Computed values

formula  symmetry  case  theory  remark  result  measured
NaCuZrTe3  Cmcm  -  SevenNet-0 (machine-learned potential)  -  energy of formation -0.77 eV/atom  -
21H-silicon carbide  -  -  GFN1-xTB (tight binding)  -  mean electron mass 0.69 m_e  SiC (α, P63mc): electron mass 0.6 m_e (averaged effective mass)
C4H6N2S3  P21/c, #14  -  PET-MAD-S 1.6+D3(BJ) (machine-learned potential)  -  volume 12.3 Å³/atom  volume 12.83 Å³/atom (295 K, diffraction)
YCo2Sb2  I4/mmm, #139  -  DFT (PBEsol)  without LO-TO splitting  top optical phonon 270 cm-1  -
rutile tungsten dioxide  -  at 1.5 GPa  OFR2  -  volume 11.0 Å³/atom  WO2 (P21/c) at ambient pressure: volume 11.09 Å³/atom (diffraction)
TiMo4Al  C2/m  -1.5% uniaxial strain along [001]  DFT-LDA  -  density of states within about 0.2 eV of the Fermi level 0.812 states/eV per atom  -
CaFe7O12  Im-3, #204  -  WC  not the ground state  net moment 0.70 μB/atom  -
BeZnSeTe  Pmm2  -1% biaxial strain in the (010) plane  DFT (PBEsol)  -  energy relative to the unstrained cell 1.765 meV/atom; mean in-plane stress, positive in tension -1.289 GPa  -
Ag2ZnSiSe2Te2  C2, #5  on the lattice of Ag2CdSiSe2Te2  HSEsol  -  computed band gap 0.92 eV  -
KInS2  Pna21, #33  -  PET-OMat-S (machine-learned potential)  without LO-TO splitting  top optical phonon 338 cm-1  -
Y3CoScS7  P63, #173  -  SevenNet-0 (machine-learned potential)  without LO-TO splitting  top optical phonon 361 cm-1  -
ordered Ta0.5Nb0.5Ir3  P-6m2, #187  +1.5% biaxial strain in the (0001) plane  TM  -  density of states within about 0.2 eV of the Fermi level 0.361 states/eV per atom; energy relative to the unstrained cell 14.83 meV/atom; mean in-plane stress, positive in tension 10.41 GPa  -
ordered Zr0.75Ti0.25O2  P-43m, #215  -2.4% biaxial strain in the (001) plane  DFT (PBEsol)  doubtful: two programs disagree under PBEsol  hole mass (harmonic mean over directions) 2.521 m_e  -
Al2B4PAs5  Cm, #8  -  HSE06 hybrid DFT  -  computed band gap 1.21 eV  -
TiFe4Zn  F-43m, #216  +1.6% biaxial strain in the (110) plane  r2SCAN meta-GGA  doubtful  net moment 1.12 μB/atom  -
ScV2  P6/mmm, #191  +1% biaxial strain in the (0001) plane  rSCAN  -  density of states within about 0.2 eV of the Fermi level 0.813 states/eV per atom; mean Fermi velocity 3.199 10⁵ m/s; energy relative to the unstrained cell 2.688 meV/atom; mean in-plane stress, positive in tension 2.676 GPa  -
Ca3Al2In4  C2/m, #12  -  PET-OMAD-S (machine-learned potential)  -  energy of formation -0.38 eV/atom  -
ordered PbGe0.75Sn0.25  Cmm2, #35  -  r2SCAN meta-GGA  -  energy of formation 0.20 eV/atom  -
ScPt6Cd  P4/mmm  -  r2SCAN meta-GGA  -  computed band gap 0.00 eV  -
MnNi7  Fm-3m  at 8 GPa  HSEsol  -  net moment 1.14 μB/atom  -
AgCoRhF6  P312, #149  -  PET-OMat-S (machine-learned potential)  -  volume 14.8 Å³/atom  -
YGe2  C2/m  -  r2SCAN meta-GGA  -  shortest distance from Y to another atom 2.972 Å  -
C4H3N3  Pc, #7  at 6 GPa  rVV10  -  computed band gap 3.85 eV  -
NaCuBrI  P3m1, #156  on the lattice of AgCuBrI  GW (G0W0@HSE06)  -  computed band gap 3.47 eV  -
Sc2ZrTiCo4  P4/mmm, #123  +1.2% biaxial strain in the (100) plane  DFT (PBEsol)  -  density of states within about 0.2 eV of the Fermi level 0.645 states/eV per atom; spin polarisation near the Fermi level 23.78 %; largest spin moment on one atom 0.724 μB; energy relative to the unstrained cell 2.802 meV/atom; mean in-plane stress, positive in tension 2.669 GPa  -
VFeCoRh  Pmmm, #47  -  DFT (PBEsol)  -  density of states within about 0.2 eV of the Fermi level 0.852 states/eV per atom; mean Fermi velocity 3.337 10⁵ m/s; spin polarisation near the Fermi level -9.51 %; shear modulus (Hill average) 146.2 GPa; Young's modulus (Hill average) 365.6 GPa; largest spin moment on one atom 1.594 μB  -
Nb2FeIr  P4/mmm, #123  on the lattice of Hf2FeIr  DFT (PBEsol)  -  density of states within about 0.2 eV of the Fermi level 1.058 states/eV per atom; mean Fermi velocity 3.758 10⁵ m/s; spin polarisation near the Fermi level 21.30 %; largest spin moment on one atom 2.064 μB; orbital moment of the most magnetic element 0.060 μB  -
BaCu2SiSe4  I222, #23  -0.8% uniaxial strain along [100]  HSE06 hybrid DFT  -  computed smallest direct gap 1.760 eV; energy relative to the unstrained cell 0.391 meV/atom; uniaxial stress, positive in tension -0.544 GPa  unstrained BaCu2SiSe4 (P3221): band gap 2.62 eV (powder)
Rh3Ni2  R-3m, #166  -  r2SCAN meta-GGA  -  net moment 0.50 μB/atom  -
ordered Sn0.75Ge0.25Se  R3m, #160  +1% uniaxial strain along [0001]  DFT (PBEsol)  -  volume 25.9 Å³/atom  -
PbHg3Te4  P-43m  -  DFT (PBEsol)  -  volume 37.4 Å³/atom  -
Ti2CoNiGe2  Pmc21, #26  -  PET-OMat-S (machine-learned potential)  -  shear modulus (Hill average) 74.09 GPa; Young's modulus (Hill average) 191.8 GPa; Poisson's ratio (Hill average) 0.295; longitudinal speed of sound in a polycrystal 5.976 km/s; transverse speed of sound in a polycrystal 3.225 km/s; elastic Debye temperature 445.4 K  -